Computed values

InAlW2O8 (P-3m1, trigonal)
functional: r²SCAN
density: 5.39 g/cm³
energy above competing phases: 77 meV/atom
cohesive energy: 6.04 eV/atom

LiAlSi2N4 (Cmc21)
functional: r²SCAN
density: 3.17 g/cm³
cohesive energy: 5.55 eV/atom

Fe2MnGa (P4/mmm, tetragonal)
functional: r²SCAN
density: 7.78 g/cm³
energy above competing phases: 24 meV/atom
cohesive energy: 3.96 eV/atom
states at Fermi level: 0.57 per eV per atom

Rb6OTe2 (P-3m1)
functional: r²SCAN+rVV10
computed band gap: 1.8 eV

K2Al2Sb2O7 (R-3m, rhombohedral)
functional: PBEsol
density: 3.48 g/cm³

Na5LaW4O16 (I41/a, tetragonal)
functional: r²SCAN
volume: 15 Å³ per atom
lab value: volume 15.02 Å³/atom (300 K, diffraction)

Au3NbSe4 (P-43m, cubic)
functional: r²SCAN
electronic permittivity by r2SCAN: 8.12

Cs2Cd3Te4 (Ibam, orthorhombic)
functional: r²SCAN
density: 5.21 g/cm³
energy above competing phases: -26 meV/atom
cohesive energy: 2.41 eV/atom
lab value: Cs2Cd3Te4 (phase not stated): density 5.54 g/cm³